## orthorhombic perovskite SmFeO3
LDA results
ΔEf: -2.68 eV per atom
experimental value: formation enthalpy = -2.809 eV/atom (298.15 K, solid-state electrochemical cells and DSC)

## orthorhombic OsSb2 (space group Pnnm)
r²SCAN+D3 results
ΔEf: -0.09 eV per atom
experimental value: formation enthalpy = -22.2 kJ/mol, or -0.0767 eV/atom (powder, high-temperature direct synthesis calorimetry)

## SiB6 (space group Pm-3m)
AM05 results
ΔEf: 0.49 eV per atom
experimental value: SiB6 (phase not stated): formation enthalpy = -117 kJ/mol

## iseite (Mn2Mo3O8)
r²SCAN+D3 results
remark: D3 may have made this false
ΔEf: -2.13 eV per atom

## tetragonal LaAuSb2 (space group P4/nmm)
HSEsol results
ΔEf: -0.91 eV per atom

## corundum-type Co4Nb2O9
r²SCAN+U results
ΔEf: -2.09 eV per atom

## CaCu5-type LaNi5
LDA results
ΔEf: -0.27 eV per atom
experimental value: formation enthalpy = -159.1 kJ/mol (298 K, HCl solution calorimetry)

## K2ZnSn2Se6 (space group P4/ncc)
BLYP results
remark: it relaxed far from the starting structure
ΔEf: -0.75 eV per atom

## α-Na2IrO3
revPBE+D3 results
ΔEf: -1.20 eV per atom

## orthorhombic CoGa2O4 (space group Imma)
r²SCAN+D3 results
ΔEf: -1.85 eV per atom

## triclinic Ba2B10O17 (space group P-1)
HSE06 results
remark: it relaxed far from the starting structure
ΔEf: -2.69 eV per atom

## D023 HfAl3
PBE0 results
ΔEf: -0.47 eV per atom
experimental value: formation enthalpy = -148 kJ/mol (give or take 0.021, at 300 K, by direct drop calorimetry)

## tetragonal Cs2PdSe8 (space group I41/acd)
r²SCAN-L results
ΔEf: -0.56 eV per atom

## L12 YPt3
HSE06+D3 results
ΔEf: -1.16 eV per atom
experimental value: formation enthalpy = -348 kJ/mol (give or take 0.021, by direct synthesis calorimetry)

## RbTbSe2 (space group R-3m)
BEEF-vdW results
ΔEf: -1.77 eV per atom

## rock-salt BaSe
rVV10 results
ΔEf: -2.11 eV per atom
experimental value: formation enthalpy = -364 kJ/mol (cubic)